Computed values

| Formula | Space group | Theory | Remark | Mean atomic volume [Å3/atom] | experiment |
|---|---|---|---|---|---|
| SnO | Pmn2_1, No. 31 | PET-OMAD-S+D3(BJ) (machine-learned potential) | doubtful: it relaxed to a cell whose proportions differ from the given one's by over 8% | 16.5 | SnO (P4/nmm): volume 17.46 Å³/atom (diffraction) |
| Zn3CdO4 | Amm2, No. 38 | MACE-MPA-0 (machine-learned potential) | - | 14.2 | - |
| CdNiSb4 | P2_1/c, No. 14 | WC | - | 23.7 | - |
| antifluorite Li2S | Fm-3m, No. 225 | DFT-PBE | - | 15.4 | volume 15.62 Å³/atom (diffraction) |
| Ga2AsBr | Pmn2_1, No. 31 | DFT-PBEsol | - | 27.9 | - |
| Mg2GeSiN4 | Pc, No. 7 | MACE-MPA-0 (machine-learned potential) | - | 11.5 | - |
| HgCdMgO3 | Cm, No. 8 | DFT (LDA) | - | 14.6 | - |
| AlGa3P3As | Amm2 | DFT-PBE | - | 21.8 | - |
| Sr3Ba3KRb | Pm, No. 6 | DFT-r2SCAN | - | 66.3 | - |
| AlScLuN3 | Imm2, No. 44 | PET-OMAD-S (machine-learned potential) | - | 10.8 | - |
| AlInSb2 | P-4m2, No. 115 | PBE+D3(BJ) | - | 32.1 | - |
| rock-salt HfN | Fm-3m | PET-MAD-S 1.6 (machine-learned potential) | - | 11.6 | volume 11.53 Å³/atom (diffraction) |
| MgCaC4 | Cm, No. 8 | PET-OMAD-S (machine-learned potential) | - | 13.7 | - |
| TiZrGe2Si2 | C2, No. 5 | PET-MAD-S 1.6 (machine-learned potential) | - | 16.3 | - |
| PbCa3I8 | P-3m1, No. 164 | PET-MAD-S 1.6+D3(BJ) (machine-learned potential) | - | 40.5 | - |
| PbMg | R-3m, No. 166 | DFT-r2SCAN | - | 26.1 | - |
| VAgCs2O4 | Cmc2_1, No. 36 | PET-OMAD-S+D3(BJ) (machine-learned potential) | - | 19.0 | - |
| wurtzite AlN | P63mc | DFT-PBE | - | 10.6 | volume 10.43 Å³/atom (diffraction) |
| α-cristobalite SiO2 | P43212 | Vashishta (force field) | - | 13.5 | volume 14.27 Å³/atom (diffraction) |
| GaInSc2N4 | Pmm2, No. 25 | DFT-PBEsol | - | 11.2 | - |
| BiSbSTe2 | Cm | PBE+D3 | - | 31.2 | - |
| HfSnSi2O8 | P1 | MACE-MPA-0 (machine-learned potential) | - | 19.3 | - |
| Ca2SbCl | P3m1, No. 156 | DFT-PBEsol | - | 33.0 | - |
| Hf3ZrSe8 | C2/m | rev-vdW-DF2 | - | 25.2 | - |
| MnP-type PtGe | Pnma, No. 62 | DFT-PBE | - | 16.8 | volume 16.08 Å³/atom (diffraction) |
| Nb2ScYO8 | P2, No. 3 | DFT-PBEsol | - | 11.6 | - |
| AlSc3N4 | P2/c, No. 13 | PET-OMAD-S (machine-learned potential) | - | 10.5 | - |
| ZrTiSnSiO8 | I-4m2 | rigid-ion Morse (force field) | - | 12.0 | - |
| SnIn3 | I4/mmm, No. 139 | DFT-PBEsol | - | 25.9 | - |
| NbAlO4 | Cmc2_1, No. 36 | DFT-r2SCAN | - | 11.9 | - |
| SnSiO4 | P-421m | rigid-ion Morse (force field) | - | 10.1 | - |
| cubic SrF2 | Fm-3m | PET-MAD-S 1.6 (machine-learned potential) | - | 16.2 | volume 15.54 Å³/atom (diffraction) |